GGA-PBEsol predicts that Zr substituting for Ta (site 2 of 2) in Ta4VC5 (R-3m) (1 in 16) has a density of states within about 0.4 eV of the Fermi energy of 0.359 states/eV per atom. GGA-PBE gives a tin substitutional on gallium (14-fold site) in Ga$_4$Li$_2$PtRh (R$\bar{3}$m, #166) (+2% biaxial strain in the (0001) plane (cubic {111}), 1 in 16 substituted) a density of states within about 0.4 eV of the Fermi energy of 0.316 states/eV per atom. PBEsol+SOC gives PdPt$_3$Si$_4$ (Pm, #6) (ε$_{biaxial}$ = +1%, strain plane (010) in the ordered-cell basis) a density of states within about 0.4 eV of the Fermi energy of 0.260 states/eV per atom. GGA-PBE gives NaMnP (P4/nmm) a density of states within about 0.4 eV of the Fermi energy of 0.549 states/eV per atom, a spin polarisation in the vicinity of the Fermi level of -25.85 % and a highest spin moment of any atom of 1.710 μB. Experimentally, it has an ordered moment of 3.63 μB (for Mn, at 15 K, by neutron diffraction). GGA-PBE predicts that alpha-Ga has a density of states within about 0.4 eV of the Fermi energy of 0.251 states/eV per atom. r2SCAN meta-GGA predicts that an oxygen substitutional on nitrogen (next to 6 Hf) in C$_2$Hf$_3$N$_2$Zr (Pmm2, #25) (12.5% O doping) has a density of states within about 0.4 eV of the Fermi energy of 0.218 states/eV per atom. GGA-PBEsol predicts that a neutral lanthanum self-interstitial in LaNaNi$_4$Si$_2$ (P$\bar{6}$m2, #187) (32 atoms/cell) has a density of states within about 0.4 eV of the Fermi energy of 0.630 states/eV per atom. GGA-PBEsol gives CoNiSi (F$\bar{4}$3m, #216) (remark: doubtful) a density of states within about 0.4 eV of the Fermi energy of 1.270 states/eV per atom and a spin polarisation in the vicinity of the Fermi level of -49.33 %. r2SCAN meta-GGA predicts that Co$_4$HfSi$_4$Zr (Cmmm, #65) has a density of states within about 0.4 eV of the Fermi energy of 0.476 states/eV per atom. GGA-PBEsol predicts that a neutral nickel self-interstitial in LaNiSi (I4$_1$md, #109) (30 atoms/cell) has a density of states within about 0.4 eV of the Fermi energy of 0.691 states/eV per atom. r2SCAN meta-GGA gives a neutral selenium vacancy (next to 3 W) in NbSe$_4$W (P$\bar{6}$m2, #187) (24 atoms/cell) (remark: doubtful) a density of states within about 0.4 eV of the Fermi energy of 0.457 states/eV per atom. GGA-PBEsol gives IrNbSi (Pnma, #62) a density of states within about 0.4 eV of the Fermi energy of 0.391 states/eV per atom. r2SCAN meta-GGA gives Mo substituting for Ta (site 2 of 2) in Ta3NbC4 (Cmmm) (1 in 12) a density of states within about 0.4 eV of the Fermi energy of 0.316 states/eV per atom. GGA-PBE predicts that AgCuInPt (Pmmm, #47) has a density of states within about 0.4 eV of the Fermi energy of 0.365 states/eV per atom. GGA-PBE predicts that a neutral hafnium vacancy in rocksalt CHf (Fm$\bar{3}$m, #225) (32 atoms/cell) has a density of states within about 0.4 eV of the Fermi energy of 0.252 states/eV per atom. PW91 gives GePd$_4$Si$_3$ (R3, #146) (remark: doubtful: the average over energy may be far from the value at the Fermi level itself, and can even change the other way) a density of states within about 0.4 eV of the Fermi energy of 0.364 states/eV per atom. r2SCAN meta-GGA predicts that a vanadium substitutional on titanium in CInTiZr (P$\bar{6}$m2, #187) (25% V doping) has a density of states within about 0.4 eV of the Fermi energy of 0.371 states/eV per atom. PBE+D3(BJ) gives a neutral S vacancy (site 3 of 4) in TaW3S4Se4 (P3m1) (36-atom cell) a density of states within about 0.4 eV of the Fermi energy of 0.210 states/eV per atom. GGA-PBEsol gives a neutral Se vacancy (site 5 of 9) in Hf4ZrSe9Te (P3m1) (45-atom cell) (remark: doubtful) a density of states within about 0.4 eV of the Fermi energy of 0.230 states/eV per atom. GGA-PBE gives Ti4CoAl7 (Pmmm) (remark: not the ground state) a density of states within about 0.4 eV of the Fermi energy of 0.667 states/eV per atom, a spin polarisation in the vicinity of the Fermi level of -9.68 % and a highest spin moment of any atom of 1.021 μB. GGA-PBEsol gives IrLi (P$\bar{6}$m2, #187) a density of states within about 0.4 eV of the Fermi energy of 0.585 states/eV per atom. WC predicts that CN$_3$Ta$_2$W$_2$ (Cmm2, #35) has a density of states within about 0.4 eV of the Fermi energy of 0.237 states/eV per atom. r2SCAN meta-GGA predicts that a rhenium substitutional on niobium in NbSi$_4$W (C2/m, #12) (site fraction 1/6) has a density of states within about 0.4 eV of the Fermi energy of 0.230 states/eV per atom. GGA-PBE gives a zinc substitutional on indium in Heusler Cu$_2$InLu (site fraction 1/8) (remark: doubtful) a density of states within about 0.4 eV of the Fermi energy of 0.367 states/eV per atom.